crystal, symmetry, case, method, result, experimental value
tetragonal Nb5Zn2Si, I4/mcm, -, r2SCAN meta-GGA, magnetization M 0.00 μ_B/atom, -
rhombohedral InBi3Sb6, R-3m, -, r²SCAN+rVV10, "spin polarization of the current (negative for minority spin) 0.00 %; rms Fermi velocity 11.90 10⁵ m/s; ω_p,min over all directions 7.49 eV; bulk resistivity times mean free path, ρ_0λ 10.9 10⁻¹⁶ Ω m²; ρλ along the best axis 10.9 10⁻¹⁶ Ω m²; resistivity scaling figure of merit ρ_0 × λ (worst axis) 10.9 10⁻¹⁶ Ω m²", -
HfZr2Pd, Cmcm, -, DFT (PBEsol), magnetization M 0.00 μ_B/atom, -
In3As2P, Imm2, -, r²SCAN+rVV10, magnetization M 0.00 μ_B/atom, -
spinel CdAl2O4, Fd-3m, -, r2SCAN meta-GGA, enthalpy of formation -2.69 eV/atom, "formation enthalpy -1917 kJ/mol (298 K, Kubaschewski's thermochemical tables)"
orthorhombic CdGeN2, Pna21, -, r2SCAN meta-GGA, enthalpy of formation -0.11 eV/atom, -
tetragonal BaSr4MgSiTe4, P4/nmm, -, r2SCAN meta-GGA, enthalpy of formation -1.59 eV/atom, -
orthorhombic KGeH3, Pnma, -, r2SCAN meta-GGA, density ρ 2.30 g/cm^3; formation energy with respect to competing phases -30 meV atom⁻¹; cohesive energy 2.53 eV/atom, -
orthorhombic HgS, Pnma, -, "HSE06 with spin-orbit coupling where it matters, at 300 K", electron density-of-states effective mass (HSE06) 1.20 m0, -
tetragonal Ba2N, I4/mcm, -, "r²SCAN+rVV10, from the optical spectrum", Drude plasma energy ħω_p 1.86 eV, -
orthorhombic HBO2, Pna21, -, r2SCAN meta-GGA, hydrostatic charge constant (d_h) 6.4 pC/N; minimum principal piezoelectric strain coefficient for a field along the polar axis -10.5 pC/N; largest shear piezoelectric strain constant 22.3 pC/N; maximum thickness-shear mode (TSM) coupling k² 26.7 %; clamped-film sensing figure of merit 15.2 GV/m, -
tetragonal Zn2AuGaTe4, I-42m, "temperature: 600, bands: hse06, carriers: holes, doping: 19", "AMSET without the carriers' screening of phonons (r²SCAN's bands fitted to HSE06's, with spin-orbit coupling)", AMSET-calculated hole mobility μ_h at 600 K 56 cm²/(V s); AMSET-calculated p-type mobility at 600 K along the axis with the second-highest mobility 55 cm²/(V s); relative contribution of polar optical phonons to hole scattering in the pure crystal at 600 K 92 %; polar optical phonon scattering rate of holes in the pure crystal at 600 K 59.8 per ps; AMSET-calculated mobility at 600 K for a hole concentration of 10¹⁹ cm⁻³ 46 cm²/(V s); AMSET electrical conductivity at 600 K for a hole concentration of 10¹⁹ cm⁻³ 73 S/cm, -